{"compound": "BaSrMgAs2", "space_group": "Cmc21", "system": "(100) surface, 9.0 Å film", "method": "HISS+SOC", "theoretical energy band gap [eV]": 1.25}
{"compound": "Ag₅Al₂(110) slab", "space_group": "I4/mmm", "system": "6.5 Å slab", "method": "HSEsol", "theoretical energy band gap [eV]": 0.00}
{"compound": "TaSn2", "space_group": "P6422", "system": "(0001) surface, 14.8 Å film", "method": "DFT (LDA)", "theoretical energy band gap [eV]": 0.00}
{"compound": "FeSeS", "space_group": "P213", "method": "DFT (PBEsol)", "remark": "doubtful: the gap is so narrow that the bands may be crossed or inverted", "theoretical energy band gap [eV]": 0.08}
{"compound": "MgO₆Sc₂Sn", "system": "(10-10) surface slab, thickness: approx. 9 Å, indexing: ordered cell", "method": "DFT (PBEsol)", "theoretical energy band gap [eV]": 1.33}
{"compound": "PtSiY₂", "space_group": "Amm2", "method": "rev-vdW-DF2", "theoretical energy band gap [eV]": 0.00}
{"compound": "NbSe₆W₂", "space_group": "Cm", "method": "GFN1-xTB (tight binding)", "theoretical energy band gap [eV]": 0.00}
{"compound": "Fe₂MnNi₂Pd(110) slab", "space_group": "P4mm", "system": "7.4 Å slab", "method": "hybrid DFT (HSE06)", "theoretical energy band gap [eV]": 0.00}
{"compound": "Ba₂Mg₆Sn₃(10-10) slab", "space_group": "P-62m", "system": "7.6 Å slab", "method": "hybrid DFT (HSE06)", "theoretical energy band gap [eV]": 0.00}
{"compound": "CdHg₃Se₄", "space_group": "Pmn2₁", "method": "DFT (PBEsol)", "theoretical energy band gap [eV]": 0.00}
{"compound": "AuClF", "space_group": "C2/c", "method": "HSE06+D3(BJ)", "theoretical energy band gap [eV]": 0.00}
{"compound": "AlTi(010) slab", "space_group": "Pmma", "system": "17.4 Å slab", "method": "DFT (LDA)", "theoretical energy band gap [eV]": 0.00, "lab value": "bulk AlTi (P4/mmm): band gap 0 eV (metallic, no gap)"}